Computed values

crystal & space group & case & method & result & measured \\
\hline
monoclinic TlCoF5 & C2/c & - & a test of r2SCAN+U's magnetic order (no splitting calculated) & mean AM spin splitting at the HSE06 level 0.000 eV & - \\
triclinic K2BaBi3MnFe5O15 & P-1 & - & r²SCAN & highest magnetic moment on any atom 3.70 μB; energy advantage of parallel spin alignment over the best alternative arrangement -330 meV per magnetic atom & - \\
orthorhombic Mg4Fe4Co2AlGe6 & Cmm2 & - & r²SCAN & mean atomic volume 16.1 Å³ per atom & - \\
cubic Ti3CrN & Pm-3m & double counting: fixed, bands: r2scan, kelvin: 600 & r2SCAN+DMFT at 600 K with a fixed double counting, paramagnetic & paramagnetic DMFT band gap 0.0 eV; largest long-lived local moment along one axis in paramagnetic DMFT 1.16 μB; largest equal-time local moment ⟨m_z²⟩^(1/2) from dynamical mean-field theory (DMFT) 2.46 μB & - \\
monoclinic In2TaO5 & C2/c & - & r²SCAN & calculated lowest direct bandgap 2.51 eV & - \\
monoclinic VSCl & P21/m & (001) surface plane & r2SCAN+rVV10 & ionization potential 6.08 eV & - \\
orthorhombic Al2VO4 & Cmcm & - & r2SCAN+U & crystal density 4.17 g/cm³; energy relative to competing phases 50 meV/atom & - \\
trigonal Cu4FeGaRh4O11 & P3m1 & - & r2SCAN+U & mean atomic volume 11.5 Å³ per atom & - \\
2H-CuFeO2 & P63/mmc & start: r²SCAN & G0W0@r2SCAN & fundamental gap from single-shot GW on top of r²SCAN 1.26 eV; smallest direct QP gap between same-spin bands from single-shot GW on r2SCAN 1.36 eV; exchange splitting of the conduction band minimum from G0W0 on top of r2SCAN 0.00 eV; valence band edge spin splitting (G0W0 on r2SCAN) 0.00 eV & CuFeO2 (R-3m): band gap 1.5 eV (p-type) \\
Zr5B3 & P-6m2 & - & r²SCAN & net magnetic moment μ 0.00 μ_B/atom & - \\
cubic Mn2NbSn & Fm-3m & (331) surface plane & r2SCAN+rVV10 & surface formation energy 1.74 J/m^2 & - \\
orthorhombic KVO3 & Pbcm & - & r²SCAN & mean atomic volume 15.7 Å³ per atom & volume 15.87 Å³/atom (diffraction) \\
orthorhombic Mn2CoSi3 & Pnma & - & r²SCAN & net magnetic moment μ 0.00 μ_B/atom & - \\
trigonal Bi2UO6 & P-3m1 & - & r2SCAN+U & formation energy from the elements -2.21 eV atom⁻¹ & - \\
tetragonal HgGeSb2 & I-42d & type: NaFeO2 & the RPA on a second structure type (on r2SCAN's orbitals) & ΔE_RPA (α-NaFeO2 type − this phase) 65 meV/atom; magnitude of the RPA total-energy difference relative to the α-NaFeO2-type phase 65 meV/atom & - \\
zinc blende LiI & - & - & r2SCAN+rVV10 & relative energy of the rock-salt structure -2 meV/atom & - \\